SnInNaSe<sub>4</sub> [I-4, No. 82] by r2SCAN+rVV10 -> volume per atom 30.8 A^3/atom
Mg<sub>2</sub>CaSi<sub>2</sub> [P4/mmm, No. 123] by r²SCAN -> volume per atom 21.3 A^3/atom
AgHf<sub>2</sub> [I4/mmm, No. 139] by r²SCAN -> volume per atom 20.4 A^3/atom
NbZr<sub>4</sub>Te<sub>4</sub> [I4/m, No. 87] by r²SCAN -> volume per atom 24.9 A^3/atom
Fe3Rh [Fm-3m] by r²SCAN -> volume per atom 12.6 A^3/atom
CaNi2Si3 [I4/mmm] by r²SCAN -> volume per atom 15.3 A^3/atom
RbCO<sub>2</sub>N<sub>4</sub> [C2/c, No. 15] by r2SCAN+rVV10 -> volume per atom 13.6 A^3/atom [expt.: volume 13.92 Å³/atom (153 K, diffraction)]
ordered Ag<sub>2</sub>InBSe<sub>0.125</sub>S<sub>3.875</sub> [P1, No. 1] by r²SCAN -> volume per atom 20.3 A^3/atom
CdAl2O4 [R-3] by r²SCAN -> volume per atom 13.4 A^3/atom
Sc7In3N2 [Cmmm] by r²SCAN -> volume per atom 18.6 A^3/atom
Sc<sub>6</sub>Y<sub>2</sub>O [I4/mmm, No. 139] by r²SCAN -> volume per atom 23.8 A^3/atom
Nd<sub>2</sub>TeS<sub>2</sub> [P-3m1, No. 164] by r2SCAN+rVV10 -> volume per atom 28.7 A^3/atom [expt.: volume 28.33 Å³/atom (diffraction)]
Zn<sub>5</sub>Pr<sub>6</sub> [Immm, No. 71] by r²SCAN -> volume per atom 27.1 A^3/atom
corundum-type Nb<sub>2</sub>Mg<sub>4</sub>O<sub>9</sub> by r²SCAN -> volume per atom 10.8 A^3/atom [expt.: volume 10.79 Å³/atom (diffraction)]
AuTlBr<sub>4</sub> [C2/c, No. 15] by r2SCAN+rVV10 -> volume per atom 31.0 A^3/atom
Ta<sub>15</sub>Sr<sub>8</sub>AsO<sub>48</sub> [P1, No. 1] by r2SCANh -> volume per atom 13.0 A^3/atom
SnRh [P2<sub>1</sub>3, No. 198] by r²SCAN -> volume per atom 17.1 A^3/atom [expt.: volume 16.92 Å³/atom (diffraction)]
TiGe [Pnma] by r2SCAN+rVV10 -> volume per atom 15.8 A^3/atom
MgRuB [Fddd] by r2SCAN+rVV10 -> volume per atom 13.0 A^3/atom
CrLi<sub>4</sub>O<sub>5</sub> [C2/c, No. 15] by r²SCAN -> volume per atom 9.4 A^3/atom
sylvanite AuAgTe<sub>4</sub> by r2SCAN+rVV10 -> volume per atom 28.4 A^3/atom [expt.: volume 27.81 Å³/atom (diffraction)]
titanium pyroarsenate [C2/c, No. 15] by r²SCAN -> volume per atom 12.6 A^3/atom [expt.: volume 12.46 Å³/atom (298 K, diffraction)]
Mn<sub>3</sub>As<sub>2</sub> [C2/m, No. 12] by r²SCAN -> volume per atom 17.1 A^3/atom
Fe<sub>2</sub>USi<sub>2</sub> [I4/mmm, No. 139], non-spin-polarized by r²SCAN -> volume per atom 14.2 A^3/atom